Computed values

With DFT-r2SCAN, we obtain for Gd8Sn3O8 [No. 12] an elastic shear modulus of 45.2 GPa, a Young's modulus E of 116 GPa, a Poisson's ratio (μ) of 0.29, a density of 7.72 g/cc, a bulk modulus B of 90.5 GPa and an A^U of 0.04. With r²SCAN+rVV10, we obtain for Ba2LaGaSe5 [No. 2] an elastic shear modulus of 19.4 GPa, a Young's modulus E of 49.3 GPa, a Poisson's ratio (μ) of 0.27, a density of 5.32 g/cc, a bulk modulus B of 35.8 GPa and an A^U of 0.44. Calculations on SrNi2GeN [No. 63] with DFT-r2SCAN yield an elastic shear modulus of 60.3 GPa, a Young's modulus E of 153 GPa, a Poisson's ratio (μ) of 0.27, a density of 6.61 g/cc, a bulk modulus B of 112 GPa and an A^U of 0.41. Calculations on Cu2HgSnSe3S [No. 8] with DFT-r2SCAN yield an elastic shear modulus of 22.2 GPa, a Young's modulus E of 59.5 GPa, a Poisson's ratio (μ) of 0.34, a density of 6.24 g/cc, a bulk modulus B of 62.5 GPa and an A^U of 0.91. Calculations on AuIn3O6 [No. 2] with DFT-r2SCAN yield an elastic shear modulus of 62.0 GPa, a Young's modulus E of 166 GPa, a Poisson's ratio (μ) of 0.34, a density of 8.56 g/cc, a bulk modulus B of 166 GPa and an A^U of 1.2. Calculations on Ti2CoIr2CuGa2 [No. 115] with DFT-r2SCAN yield an elastic shear modulus of 67.9 GPa, a Young's modulus E of 183 GPa, a Poisson's ratio (μ) of 0.35, a density of 11.2 g/cc, a bulk modulus B of 202 GPa and an A^U of 2.0. With DFT-r2SCAN, we obtain for olivine-type Mn2GeSe4 an elastic shear modulus of 24.4 GPa, a Young's modulus E of 63.1 GPa, a Poisson's ratio (μ) of 0.29, a density of 5.04 g/cc, a bulk modulus B of 50.2 GPa and an A^U of 0.32. As measured, Mn2GeSe4 (orthorhombic) has a density of 5.062 g/cm³ (X-ray density from lattice parameters). With DFT-r2SCAN, we obtain for Mg2PdZn6 [C2/m] an elastic shear modulus of 27.1 GPa, a Young's modulus E of 73.1 GPa, a Poisson's ratio (μ) of 0.35, a density of 6.25 g/cc, a bulk modulus B of 79.9 GPa and an A^U of 2.9. With DFT-r2SCAN, we obtain for K2Ca(CO3)2 [No. 166] an elastic shear modulus of 24.0 GPa, a Young's modulus E of 62.6 GPa, a Poisson's ratio (μ) of 0.30, a density of 2.63 g/cc, a bulk modulus B of 48.0 GPa and an A^U of 2.2. In the lab, it shows a density of 2.61 g/cm³ (buetschliite) and a bulk modulus of 46.9 GPa (single crystal, 295 K, single-crystal and powder synchrotron XRD in a diamond anvil cell). Calculations on Ba2AlRuO6 [No. 166] with DFT-r2SCAN yield an elastic shear modulus of 69.6 GPa, a Young's modulus E of 178 GPa, a Poisson's ratio (μ) of 0.28, a density of 6.35 g/cc, a bulk modulus B of 137 GPa and an A^U of 0.48. With DFT-r2SCAN, we obtain for La2PtAl3 [No. 166] an elastic shear modulus of 44.5 GPa, a Young's modulus E of 114 GPa, a Poisson's ratio (μ) of 0.28, a density of 7.24 g/cc, a bulk modulus B of 88.2 GPa and an A^U of 0.19. Calculations on TaRuSi [Pnma] with DFT-r2SCAN yield an elastic shear modulus of 118 GPa, a Young's modulus E of 307 GPa, a Poisson's ratio (μ) of 0.30, a density of 11.8 g/cc, a bulk modulus B of 259 GPa and an A^U of 0.19.